r²SCAN predicts that Sc₃Bi₂Se (Immm) has a ΔH_f of -1.15 eV atom⁻¹.
PET-OMat-S (machine-learned potential) gives Ti₃AsN (P6₃/mmc) a ΔH_f of -0.96 eV atom⁻¹.
r²SCAN gives MgZn3Se4 (P-43m) a ΔH_f of -0.99 eV atom⁻¹.
OFR2 predicts that SrMgAgSn₂ (I4̄m2) has a ΔH_f of -0.46 eV atom⁻¹.
TM gives MnCoP4 (P2/m) (remark: doubtful: it includes the strain energy of another functional's geometry) a ΔH_f of -0.55 eV atom⁻¹.
r²SCAN predicts that Sn3Ge3Si2 (R3m) has a ΔH_f of 0.15 eV atom⁻¹.
mBEEF gives Ta₂HfAsP₂ (Amm2) (remark: doubtful: it includes the strain energy of another functional's geometry) a ΔH_f of -0.82 eV atom⁻¹.
r2SCAN+SOC predicts that Ca3Zn3BiAs2H3 (R3) has a ΔH_f of -0.68 eV atom⁻¹.
r²SCAN gives Cu6InSn (P-6m2) a ΔH_f of 0.01 eV atom⁻¹.
HSE06 gives Mg₂OS (I4̄2d) a ΔH_f of -2.05 eV atom⁻¹.
r²SCAN gives LaHgSbO (P4/nmm) a ΔH_f of -1.76 eV atom⁻¹.
TM gives antiperovskite Mg3NAs (Pm-3m) a ΔH_f of -0.80 eV atom⁻¹.
SevenNet-l3i5 (machine-learned potential) predicts that CdPb2Zn2Se5 (R3m) has a ΔH_f of -0.54 eV atom⁻¹.
HSE06 gives LaCuO₂ (P6₃/mmc) a ΔH_f of -2.49 eV atom⁻¹.
optB88-vdW predicts that TiCu (Cmmm) has a ΔH_f of -0.08 eV atom⁻¹. Experimentally, TiCu (P4/nmm) has a formation enthalpy of -22.25 kJ/mol, or -0.1153 eV/atom (calorimetry).
r²SCAN predicts that BaCaTiSe₄ (P4/nbm) has a ΔH_f of -1.81 eV atom⁻¹.